First-principles data

- ThB$_2$O$_5$ in P3$_1$21, trigonal: HSE06 calculated energy gap 6.79 eV
- Bi23MoAs7Te24Se in Cm: HSE06 calculated energy gap 0.00 eV
- Li$_3$N in Pm$\bar{3}$m, cubic: HSE06 calculated energy gap 1.72 eV [experiment: Li3N (hexagonal alpha-Li3N, P6/mmm): band gap 2.18 eV (single crystal, optical measurement)]
- NaSrCaSiO4F in Ima2: HSE06 calculated energy gap 6.61 eV
- ScTa$_{40}$Sb$_8$Se$_8$ in P4/mmm, tetragonal: r2SCAN calculated energy gap 0.00 eV
- Cs$_6$AlSb$_3$ in P6$_3$/mmc, hexagonal: r2SCAN+rVV10 calculated energy gap 0.00 eV
- Sc$_4$Zr$_2$Ti$_3$Al$_{19}$ in P4/mmm, tetragonal: BEEF-vdW calculated energy gap 0.00 eV
- LiBaMgInSe$_4$ in I$\bar{4}$, tetragonal: DD-RSH-CAM with spin-orbit coupling calculated energy gap 3.52 eV